{"compound": "ordered In0.75Al0.125Ga0.125Te0.875S0.125", "space_group": "Cm", "method": "rVV10", "remark": "doubtful: it includes the strain energy of another functional's geometry", "formation energy per atom [eV atom⁻¹]": -0.33}
{"compound": "ordered W0.75Mo0.25Te0.75Se1.25", "space_group": "Pm", "method": "DFT (r2SCAN)", "remark": "doubtful: it includes the strain energy of another functional's geometry", "formation energy per atom [eV atom⁻¹]": -0.41}
{"compound": "ordered NaO3I0.5Br0.5", "space_group": "P21", "method": "MACE-MPA-0 (machine-learned potential)", "formation energy per atom [eV atom⁻¹]": -0.95}
{"compound": "alpha-FeSO4", "space_group": "Cmcm", "observed": "formation enthalpy -932 kJ/mol, or -1.61 eV/atom (powder, 298.15 K, enthalpy of solution)", "method": "DFT (PBEsol)", "remark": "doubtful: it includes the strain energy of another functional's geometry", "formation energy per atom [eV atom⁻¹]": -1.26}
{"compound": "SnPbGe2Si16", "space_group": "Pm", "method": "DFT (PBE)", "formation energy per atom [eV atom⁻¹]": 0.12}
{"compound": "In2Al2As3N", "space_group": "P3m1", "method": "PET-OMat-S (machine-learned potential)", "formation energy per atom [eV atom⁻¹]": -0.22}
{"compound": "In4Ga3BAl2Sb10", "space_group": "C2", "method": "DFT (r2SCAN)", "formation energy per atom [eV atom⁻¹]": -0.12}
{"compound": "Sc3AlO6", "space_group": "R3", "method": "r2SCAN+rVV10", "remark": "doubtful: it includes the strain energy of another functional's geometry", "formation energy per atom [eV atom⁻¹]": -3.75}
{"compound": "Ta3Al3C5", "space_group": "Cm", "method": "RPBE", "formation energy per atom [eV atom⁻¹]": -0.15}
{"compound": "ZrTiSi2O8", "space_group": "P-4m2", "method": "SevenNet-l3i5 (machine-learned potential)", "formation energy per atom [eV atom⁻¹]": -2.94}
{"compound": "TiGeSi2N4O2", "space_group": "P1", "method": "DFT (r2SCAN)", "remark": "doubtful: it includes the strain energy of another functional's geometry", "formation energy per atom [eV atom⁻¹]": -1.57}
{"compound": "SnF2", "space_group": "Fm-3m", "observed": "SnF2 (monoclinic, C2/c): formation enthalpy -649 kJ/mol", "method": "DFT (PBEsol)", "formation energy per atom [eV atom⁻¹]": -2.20}
{"compound": "CdNi2O4", "space_group": "Fd-3m", "method": "DFT (PBEsol)", "formation energy per atom [eV atom⁻¹]": -0.88}
{"compound": "Al5GaN6", "space_group": "P31m", "method": "SevenNet-l3i5 (machine-learned potential)", "formation energy per atom [eV atom⁻¹]": -1.30}
{"compound": "NaYAsBr", "space_group": "R3m", "method": "PET-OMat-S (machine-learned potential)", "formation energy per atom [eV atom⁻¹]": -1.36}
{"compound": "InAlO3", "space_group": "C2/m", "method": "DFT (LDA)", "formation energy per atom [eV atom⁻¹]": -2.53}
{"compound": "KNaSbNbO6", "space_group": "F-43m", "method": "DFT (LDA)", "formation energy per atom [eV atom⁻¹]": -2.36}
{"compound": "AlGa5P3As3", "space_group": "Cm", "method": "DFT (PBEsol)", "formation energy per atom [eV atom⁻¹]": -0.37}
{"compound": "KMgAs", "space_group": "P63mc", "method": "revPBE+D3", "remark": "doubtful: it includes the strain energy of another functional's geometry", "formation energy per atom [eV atom⁻¹]": -0.56}
{"compound": "LaYTe6", "space_group": "Amm2", "system": "two-dimensional structure, 1L nanosheet", "method": "DFT (LDA)", "formation energy per atom [eV atom⁻¹]": -1.01}
{"compound": "Heusler Co2MnSi", "space_group": "Fm-3m", "observed": "formation enthalpy -169 kJ/mol (at 298 K, by direct synthesis calorimetry)", "method": "MACE-MPA-0 (machine-learned potential)", "formation energy per atom [eV atom⁻¹]": -0.45}
{"compound": "ordered PtS0.5SeTe0.5", "space_group": "P3m1", "method": "MACE-MPA-0 (machine-learned potential)", "remark": "doubtful: it includes the strain energy of another functional's geometry", "formation energy per atom [eV atom⁻¹]": -0.30}
{"compound": "CsCl-type CaCd", "method": "PET-OMat-S (machine-learned potential)", "formation energy per atom [eV atom⁻¹]": -0.36}
{"compound": "Zr2CS MAX phase", "space_group": "P63/mmc", "method": "DFT (PBEsol)", "formation energy per atom [eV atom⁻¹]": -1.50}